First-principles data

CsRbZnSe [#216], with the lattice vectors of CsRbZnTe by PBEsol => lowest q = 0 optical phonon frequency ν_opt (minus sign if imaginary) 28.08 cm⁻¹, mean clamped-ion dielectric constant 6.284, directionally averaged long-wavelength refractive index 2.507, Δn (n_e − n_o) 0.000
Y2CuTe [R3m] by PBEsol => lowest q = 0 optical phonon frequency ν_opt (minus sign if imaginary) 109.6 cm⁻¹, phonon resistivity ρ_ph perpendicular to c at T = 300 K 93.99 μΩ cm, phonon contribution to the c-axis resistivity at 300 K 83.72 μΩ cm, electron-phonon coupling parameter 0.650, 300 K electron mean free path 2.421 nm
SrHfN2 [#166], with the lattice vectors of CaHfN2 by PET-MAD-S 1.6 (machine-learned potential) => lowest q = 0 optical phonon frequency ν_opt (minus sign if imaginary) 135.9 cm⁻¹
MoZr2C3 [#156] by PBEsol => lowest q = 0 optical phonon frequency ν_opt (minus sign if imaginary) 66.81 cm⁻¹
Ru2Co3Ag [P4/mmm] by PBEsol (remark: doubtful) => lowest q = 0 optical phonon frequency ν_opt (minus sign if imaginary) 95.57 cm⁻¹
rock-salt InAs [Fm-3m], -3% uniaxial strain along [110] by GFN1-xTB (tight binding) => lowest q = 0 optical phonon frequency ν_opt (minus sign if imaginary) 200.4 cm⁻¹
hafnium triselenide (HfSe3) [#11], biaxially strained by -1.5% in the (001) plane, cell otherwise fixed by r2SCAN+D3(BJ) => lowest q = 0 optical phonon frequency ν_opt (minus sign if imaginary) 49.33 cm⁻¹
ScTa3Ag4 [#107] by HSE06 => lowest q = 0 optical phonon frequency ν_opt (minus sign if imaginary) 70.43 cm⁻¹
InGaN2 [R-3m], -0.8% biaxial strain in the (10-10) plane by PBEsol => lowest q = 0 optical phonon frequency ν_opt (minus sign if imaginary) 112.4 cm⁻¹
AgGaSSe [#24] by WC => lowest q = 0 optical phonon frequency ν_opt (minus sign if imaginary) 17.24 cm⁻¹
CdZn4Te5 [#156] by MACE-MPA-0 (machine-learned potential) => lowest q = 0 optical phonon frequency ν_opt (minus sign if imaginary) 14.80 cm⁻¹
Sr4Sb2O [#107], +2% uniaxial deformation along [001], cell otherwise fixed by PBEsol => lowest q = 0 optical phonon frequency ν_opt (minus sign if imaginary) 65.40 cm⁻¹
beta-Ga2Se3 [Cc], +0.8% biaxial strain in the (001) plane by r²SCAN => lowest q = 0 optical phonon frequency ν_opt (minus sign if imaginary) 55.40 cm⁻¹, mean clamped-ion dielectric constant 6.889, directionally averaged long-wavelength refractive index 2.625; vs observed: unstrained Ga2Se3 (F-43m): refractive index 2.7 (Wemple-DiDomenico fit to the index from reflectance below the gap); unstrained Ga2Se3 (phase not stated): electronic permittivity 8.9
pyrochlore lutetium stannate by PBEsol => lowest q = 0 optical phonon frequency ν_opt (minus sign if imaginary) 55.03 cm⁻¹, mean clamped-ion dielectric constant 4.499, directionally averaged long-wavelength refractive index 2.121, Δn (n_e − n_o) 0.000
kesterite CZTSe [#82], at p = 3 GPa by r²SCAN => lowest q = 0 optical phonon frequency ν_opt (minus sign if imaginary) 56.28 cm⁻¹, direction-averaged lattice contribution to the thermal conductivity at 300 K 7.943 W/mK, phonon thermal conductivity perpendicular to the c-axis at 300 K 7.945 W/mK, lattice thermal conductivity κ_L along c at 300 K 7.937 W/mK, direction-averaged lattice contribution to the thermal conductivity at 300 K with every element isotopically pure 8.049 W/mK; vs observed: Cu2ZnSnSe4 (I-4) at ambient pressure: thermal conductivity 3.3 W/(m K) (300 K), thermal conductivity 3.2 W/(m K)
RbMgBi [#129] by HSE06 => lowest q = 0 optical phonon frequency ν_opt (minus sign if imaginary) 51.93 cm⁻¹
Ba2TlSbO6 [#87] by r²SCAN => lowest q = 0 optical phonon frequency ν_opt (minus sign if imaginary) 33.80 cm⁻¹
half-Heusler ScAuSn [F-43m], at 1.5 GPa by PBEsol => lowest q = 0 optical phonon frequency ν_opt (minus sign if imaginary) 157.7 cm⁻¹, direction-averaged lattice contribution to the thermal conductivity at 300 K 12.44 W/mK, direction-averaged lattice contribution to the thermal conductivity at 300 K with every element isotopically pure 12.56 W/mK; vs observed: ScAuSn (F-43m) at ambient pressure: thermal conductivity 11 W/(m K) (polycrystal, 295 K, less the electrons' part, flash diffusivity with Dulong-Petit heat capacity)
SrCa2O3 [#164], at p = 6 GPa by PBEsol => lowest q = 0 optical phonon frequency ν_opt (minus sign if imaginary) 130.4 cm⁻¹, mean clamped-ion dielectric constant 3.918, directionally averaged long-wavelength refractive index 1.980, Δn (n_e − n_o) 0.003
Zn3MoO6 [R3], -1% biaxial strain in the (0001) plane by PBEsol => lowest q = 0 optical phonon frequency ν_opt (minus sign if imaginary) 61.71 cm⁻¹, mean clamped-ion dielectric constant 6.423, directionally averaged long-wavelength refractive index 2.534, Δn (n_e − n_o) -0.081
AgAl2S3I [Cm] by MACE-MPA-0+D3(BJ) (machine-learned potential) => lowest q = 0 optical phonon frequency ν_opt (minus sign if imaginary) 27.91 cm⁻¹
AgFeS2 [I-4] by HSE06 => lowest q = 0 optical phonon frequency ν_opt (minus sign if imaginary) 42.26 cm⁻¹
NbPt3 [#221] by PET-OMat-S (machine-learned potential) => lowest q = 0 optical phonon frequency ν_opt (minus sign if imaginary) 93.78 cm⁻¹
VRhSb [#216], at p = 2.5 GPa by HSE06 (remark: doubtful: the cells may be in different spin or electronic states, so their differences needn't come from the stated change) => lowest q = 0 optical phonon frequency ν_opt (minus sign if imaginary) 193.4 cm⁻¹